Benchmark for chalcopyrite AgAlS2

Lattice constant a. Calculations give 5.74 Å with DFT-PBE, 5.776 Å with rVV10, 5.74 Å with PBE0, 5.724 Å with DFT-r2SCAN, 5.658 Å with HSEsol, 5.709 Å with r2SCAN+D4, 5.836 Å with RPBE, 5.709 Å with r2SCAN+rVV10, 5.819 Å with BEEF-vdW, 5.738 Å with DFT-HSE06, 5.704 Å with vdW-DF3-opt2, 5.553 Å with DFT (LDA), 5.669 Å with HSE06+D3 and 5.702 Å with r2SCAN+D3. In the lab it is 5.72 Å (chalcopyrite), 5.707 Å (chalcopyrite, 298 K) and 5.7 Å (chalcopyrite, 300 K).

Band gap. Calculations give 1.83 eV with PBEsol+D3(BJ), 3.43 eV with GW (G0W0 from r2SCAN), 2.18 eV with revPBE+D3, 1.83 eV with DFT-PBEsol, 2.55 eV with r2SCAN+D4, 3.01 eV with GW (G0W0 from PBEsol), 2.17 eV with PBE+D3(BJ), 1.89 eV with optB88-vdW, 3.58 eV with PBE0, 3.17 eV with DFT-HSE06, 3.18 eV with r2SCANh, 3.49 eV with PBEsol-1/2, on the r2SCAN structure, 1.80 eV with DFT (LDA) and 2.50 eV with DFT-r2SCAN. Experiment gives 3.13 eV (single crystal, room-temperature gap), 3.19 eV (single crystal, 300 K, thermoreflectance) and 3.19 eV (the energy of the direct band-edge exciton, at 300 K, by thermoreflectance spectroscopy, on a single crystal).

Volume. Calculations give 21.66 Å³/atom with DFT-PBE, 21.19 Å³/atom with DFT-r2SCAN, 20.87 Å³/atom with TM, 20.8 Å³/atom with PET-OMat-S+D3(BJ) (machine-learned potential), 21.25 Å³/atom with MS0, 22.32 Å³/atom with B3LYP, 21.37 Å³/atom with PBE0, 20.69 Å³/atom with PET-OMAD-S (machine-learned potential), 21.28 Å³/atom with HSE12, 20.09 Å³/atom with DFT (LDA), 20.67 Å³/atom with DFT-PBEsol, 21.56 Å³/atom with MS-PBEl, 21.37 Å³/atom with DFT-HSE06 and 20.97 Å³/atom with r2SCAN+D4. In the lab it is 20.80 Å³/atom (diffraction).

Lattice constant c. Calculations give 10.38 Å with DFT-HSE06, 10.3 Å with r2SCAN0, 10.38 Å with vdW-DF3-opt2, 10.38 Å with vdW-DF-cx, 10.15 Å with revPBE+D3, 10.29 Å with r2SCAN-L, 10.4 Å with rev-vdW-DF2, 10.45 Å with DFT-PBEsol, 10.5 Å with DFT-PBE, 10.58 Å with RPBE, 10.34 Å with DFT-r2SCAN, 10.38 Å with PBE0, 10.41 Å with DFT (LDA) and 10.33 Å with PBE+D3. In the lab it is 10.28 Å (chalcopyrite, 298 K).

Melting point. Calculations give 1346 K with DFT-r2SCAN. Experiment gives 1323 K.

Density. Calculations give 3.7 g/cm³ with B3LYP, 3.89 g/cm³ with r2SCANh, 3.94 g/cm³ with r2SCAN+D4, 3.891 g/cm³ with DFT-r2SCAN, 3.99 g/cm³ with HSEsol, 4.03 g/cm³ with HSE06+D3, 3.82 g/cm³ with DFT-PBE, 3.86 g/cm³ with DFT-HSE06, 3.995 g/cm³ with DFT-PBEsol and 3.94 g/cm³ with r2SCAN+rVV10. In the lab it is 3.94 g/cm³ (chalcopyrite) and 3.93 g/cm³ (chalcopyrite, 298 K).